Simulation summary

At the HSEsol+SOC level, the (100) surface plane of orthorhombic SrBa$_{2}$S$_{3}$ [No. 71] (11.0 Å thick) shows a VBM depth below vacuum of 4.4 eV. At the DFT-HSE06 level, the (010) surface plane of monoclinic Bi$_{3}$Sn$_{2}$Au$_{4}$ [No. 12] (8.4 Å thick) (remark: doubtful: it includes the strain energy of another functional's geometry) shows a surface formation energy of 0.4 J/m^2. At the DFT-PBEsol level, Ga5P2As2Sb [Cm] shows an enthalpy of formation of -0.3 eV/atom. According to r2SCAN+rVV10, an In-on-Ge substitution (In$_{\mathrm{Ge}}$) in orthorhombic SnGeSi$_{6}$ [No. 38] (sublattice concentration 1/4) (remark: doubtful) has a substitution energy of 0.7 eV. According to EAM (force field), FePt4Pd4 [I4/mmm] has an elastic stiffness constant C$_{44}$ of 93.65 GPa, a ν$_{H}$ of 0.380, an isotropic aggregate V$_{P}$ of 4.688 km s⁻¹, a v$_{t}$ (polycrystal) of 2.060 km s⁻¹ and an elastic Debye temperature θ$_{D}$ of 285.3 K. At the rev-vdW-DF2 level, a neutral Pd monovacancy (V$_{\mathrm{Pd}}$) (11-fold site) in triclinic Pd$_{8}$As$_{2}$P [No. 2] (33-atom simulation cell) shows a D(E) averaged from about 0.4 eV below to about 0.4 eV above E$_{F}$ of 0.373 states/eV per atom. At the DFT-PBEsol level, rhombohedral Ni$_{3}$CuRhTa [No. 160] shows a cell volume per atom of 12 A^3/atom. At the DFT-r2SCAN level, monoclinic Ge$_{3}$Sn$_{3}$Pb$_{2}$ [No. 5] shows an average nearest-neighbor distance around Sn (CN = 4) of 2.790 Å and an average nearest-neighbor distance around Pb (CN = 4) of 2.831 Å. As measured, TaYO4 (C2/c) has a band gap of 5.0 eV (transmittance). At the DFT-HSE06 level, M-TaYO$_{4}$ [No. 15] shows a theoretical E$_{gap}$ of 5.7 eV. According to rev-vdW-DF2, a neutral S monovacancy (V$_{\mathrm{S}}$) (site 4 of 8) in trigonal Pt$_{2}$Sn$_{3}$S$_{8}$Se$_{2}$ [No. 156] (60-atom simulation cell, with respect to the elemental phases) (remark: doubtful: it includes the strain energy of another functional's geometry) has a formation enthalpy of 2.3 eV. At the DFT-r2SCAN level, monoclinic SnSi$_{8}$C [No. 8] shows a shortest interatomic distance d$_{min}$ of 1.914 Å. At the r2SCAN+rVV10 level, rhombohedral W$_{3}$V$_{2}$Ti$_{2}$ [No. 166] shows a D(E) averaged from about 0.4 eV below to about 0.4 eV above E$_{F}$ of 1.251 states/eV per atom. According to DFT-PBEsol, the (010) surface plane of monoclinic AlGa$_{4}$P$_{4}$Sb [No. 8] (5.9 Å thick) has a conduction band minimum below the vacuum level of 5.1 eV. According to DFT-HSE06, Pb substituting for Bi in half-Heusler ScNiBi [F-43m] (1 in 8) has a theoretical energy gap between occupied and unoccupied states of 0.000 eV. At the PET-OMat-S (machine-learned potential) level, the (010) surface of TiAlNb2C4 [C2/m] (7.7 Å film) shows a surface formation energy of 2.8 J/m^2. At the HISS level, a neutral Te antisite on the Se site (Te$_{\mathrm{Se}}$) (site 3 of 5) in trigonal ZnCd$_{7}$Se$_{5}$Te$_{3}$ [No. 156] (48-atom simulation cell) shows a theoretical widest band gap in the vicinity of the Fermi level of 1.295 eV and a theoretical energy gap between occupied and unoccupied states of 1.295 eV. At the r2SCAN+SOC level, HfTa2Nb2C5 [C2/m] shows a D(E) averaged from about 0.4 eV below to about 0.4 eV above E$_{F}$ of 0.302 states/eV per atom. At the DFT-r2SCAN level, tetragonal SnNi$_{3}$Pt$_{4}$ [No. 139] (remark: doubtful) shows a softest optical mode frequency at q = 0 (negative if unstable) of -216.4 cm-1. At the DFT-HSE06 level, a neutral P antisite on the Ga site (P$_{\mathrm{Ga}}$) in rhombohedral Al$_{4}$Ga$_{3}$P$_{7}$ [No. 146] (28-atom simulation cell) shows a mean outward NN displacement Δr around the defect of 0.035 Å and a greatest distance moved by any host atom of 0.306 Å. At the PET-OMat-S+D3(BJ) (machine-learned potential) level, the (010) surface plane of monoclinic MgLiCl$_{2}$Br [No. 11] (5.6 Å thick) shows a surface formation energy of 0.4 J/m^2. According to r2SCAN+SOC, a neutral In monovacancy (V$_{\mathrm{In}}$) (3-fold site) in tetragonal In$_{5}$PtBa [No. 123] (28-atom simulation cell, with respect to the elemental phases) has a formation enthalpy of 0.8 eV. According to PET-OMat-S (machine-learned potential), triclinic Ag$_{2}$Au$_{8}$Cr [No. 2] (remark: not the ground state) has a bulk modulus B$_{0}$ of 108 GPa. According to DFT (LDA), Sb substituting for Ge (next to 2 Ni and 1 Pt) in Zr2PtNiGe4 [Pm] (1 in 16) has a D(E) averaged from about 0.4 eV below to about 0.4 eV above E$_{F}$ of 0.520 states/eV per atom. According to DFT-HSE06, the (010) surface plane of orthorhombic Ni$_{3}$Pd$_{2}$GeSi$_{3}$ [No. 38] (5.4 Å thick) (remark: doubtful: it includes the strain energy of another functional's geometry) has a surface formation energy of 1.8 J/m^2.